Formula	Space group	Case	Method	Theoretical E_gap [eV]	expt.
platinum mercury telluride Pt₂HgTe₃	P-3m1, no. 164	biaxially strained by -3% in the (0001) plane	LDA	0.00	-
bismuth indium gallium oxide Bi₂InGaO₆	P-6m2, no. 187	-	PBE0	3.05	-
FeNi3ZnAl3	P4mm	-	LDA	0.00	-
GeSiO₄	P2, no. 3	-1.5% uniaxial deformation along [001]	HSE06@PBE	6.39	-
lead germanide PbGe	P6₃mc, no. 186	biaxially strained by -0.75% in the (11-20) plane	rVV10	0.00	-
BaCaYBiO₆	F-43m, no. 216	-	HSE06@PBE	3.74	-
SnO (tin monoxide)	Cmc2₁, no. 36	-	rev-vdW-DF2	1.33	SnO (P4/nmm): band gap 0.7 eV (indirect, optical absorption)
niobium selenide Nb₂Se₅	Pmm2, no. 25	-	revTPSS	0.00	-
SnCS₄	C2/m, no. 12	-	HSE06@PBE	1.49	-
Sc₂Ge₂Se₅	P-3m1, no. 164	-	B3LYP	1.79	-
wurtzite zinc oxide	-	+1% axial strain along [11-20] at fixed cross-section	PBE0@PBE	3.26	unstrained ZnO (wurtzite, P63mc): band gap 3.2 eV
hafnium tungsten carbide HfWC	P3m1, no. 156	-	vdW-DF2	0.00	-
Hf3ZrN4	C2/m	-1% uniaxial strain along [001]	PBEsol	0.00	-
Mg4SSeTe2	Pmm2	-	PBE0@PBE	3.29	-
β-silicon nitride	-	-	PBE+D3(BJ)	4.12	Si3N4 (amorphous): band gap 5.0 eV (stoichiometric)
WO3	P4/nmm	-4.5% biaxial strain in the (110) plane	HSE06@PBE	2.24	unstrained WO3 (phase not stated): band gap 2.8 eV (orthorhombic)
Cd₂I₃Cl	R-3m, no. 166	biaxially strained by +0.8% in the (0001) plane	HSE06@PBE	2.72	-
β-cristobalite silica	Fd-3m, no. 227	+3.6% uniaxial deformation along [001]	PBE	5.76	unstrained SiO2 (amorphous, fused silica): band gap 8.9 eV
Al₂AsSb	R3m, no. 160	biaxially strained by -0.75% in the (0001) plane	HSE06@PBE	1.00	-
lutetium indium gallium oxide LuInGa₂O₆	R3, no. 146	lattice parameters set to ScInGa₂O₆ values	r2SCAN	3.27	-
magnesium tin arsenide MgSnAs₂	R3m, no. 160	-3% uniaxial deformation along [0001]	LDA	0.00	-
barium strontium hafnium oxide BaSrHf₂O₆	P4/mmm, no. 123	-	PBE	3.69	-
gallium aluminum nitride GaAl₂N₃	C222, no. 21	biaxially strained by +2% in the (100) plane	LDA	3.05	GaAl2N3 (alloy, P63mc): band gap 4.87 eV (film, optical transmittance and reflectance)
In₂O₃ (indium oxide)	Pnma, no. 62	-	r2SCAN	0.85	In2O3 (cubic bixbyite, Ia-3): band gap 2.9 eV (indirect)